DFT results

La2NbAg (space group R-3m); r²SCAN; heat of formation 0.08 eV/atom
hexagonal BaAl(BO$_3$)F$_2$ (BABF) (space group #176); r²SCAN; mean atomic volume 12.1 Å3/atom; vs observed: volume 12.12 Å³/atom (diffraction)
rhombohedral Be$_{11}$CN$_6$ (space group #146); r²SCAN; density 2.67 g cm⁻³; energy relative to competing phases 56 meV/atom; E$_{coh}$ 5.35 eV/atom
hexagonal YCuGe (space group #194); r2SCAN+rVV10; magnetic moment 0.00 μ_B/atom
trigonal LiFeSe$_2$ (11$\bar{2}$2) surface (space group #156); r2SCAN+rVV10 (remark: perhaps lowered by a distortion); surface formation energy 0.36 J/m2
tetragonal BaTi$_5$GaN$_2$ (space group #107); r²SCAN; mean atomic volume 15.6 Å3/atom
triclinic Tl$_2$Re$_3$Cl$_{18}$ ($\bar{1}$21) surface (space group #1); r2SCAN+rVV10; surface formation energy 0.15 J/m2
orthorhombic KBa$_2$SrCrTiRu$_2$O$_{12}$ (space group #67); r²SCAN; highest magnetic moment on any atom 2.13 μ_B; spontaneous magnetization 0.00 T; energy change from FM to the most stable non-FM ordering -251 meV per magnetic atom
orthorhombic HfZn$_3$ (space group #74); r²SCAN; lowest zone-centre optical mode frequency -12 1/cm; highest zone-centre vibrational wavenumber excluding the longitudinal-optical (LO) shift 203 1/cm
orthorhombic AlO(OH) (aluminum oxyhydroxide) (space group #29); HSE; calculated bandgap energy 7.88 eV
cubic Tl$_2$Sn$_2$S$_3$ (211) surface (space group #199); r2SCAN+rVV10; surface formation energy 0.31 J/m2
monoclinic Fe$_2$Ga$_2$VO$_8$ (space group #12); r2SCAN+U; highest magnetic moment on any atom 3.92 μ_B; spontaneous magnetization 0.08 T; energy change from FM to the most stable non-FM ordering -119 meV per magnetic atom
orthorhombic MnCoB$_2$ (space group #26); r²SCAN; density 7.01 g cm⁻³; energy relative to competing phases 63 meV/atom; E$_{coh}$ 5.40 eV/atom; density of states at the Fermi energy 0.39 per eV per atom
rhombohedral LaAl$_4$Si$_3$ (space group #166); r²SCAN; heat of formation -0.20 eV/atom
hexagonal Cu$_5$MnSc$_6$O$_{13}$ (space group #187); r2SCAN+U; E(trial's own order) − E(lowest order found, collinear or not) 19.1 meV per magnetic atom; stabilisation energy of non-collinear magnetic order at fixed crystal structure 14.1 meV per magnetic atom; spin-spin angle θ$_{ij}$ of the nearest noncollinear pair 120 deg; energy gain of noncollinear order over the lowest collinear state 13.7 meV per magnetic atom; noncoplanar stabilization energy relative to the most stable coplanar or collinear spin configuration 0.0 meV per magnetic atom; magnetization allowing for noncollinear spins 0.00 T
tetragonal Nb$_2$Tc (116) surface (space group #139); r²SCAN; work function φ 3.74 eV
triclinic W$_4$CrFePtCu (space group #2); r²SCAN; calculated bandgap energy 0.00 eV
Sr2CoSe4 (space group P21/c); r²SCAN; mean atomic volume 25.2 Å3/atom
orthorhombic Hf$_2$TiO$_5$ (space group #38); r2SCAN+U (remark: the magnetic order is undecided); highest magnetic moment on any atom 0.67 μ_B; spontaneous magnetization 0.09 T; abs((N_↑ − N_↓)/(N_↑ + N_↓)) at E$_F$ 59 %; energy change from FM to the most stable non-FM ordering 3 meV per magnetic atom
tetragonal Rb$_2$HgO$_2$ (space group #139); r²SCAN; bulk modulus 29 GPa
Nb3MnC (space group P4/nmm, #129); r²SCAN; heat of formation -0.23 eV/atom
tetragonal CoRhBi (space group #119); r2SCAN+rVV10; mean atomic volume 18.5 Å3/atom
BaNiH4 (space group Cmcm); r²SCAN; mean atomic volume 11.5 Å3/atom
monoclinic AuGaTiS$_4$ (space group #12); r2SCAN+rVV10; density 4.90 g cm⁻³; energy relative to competing phases 109 meV/atom; E$_{coh}$ 4.28 eV/atom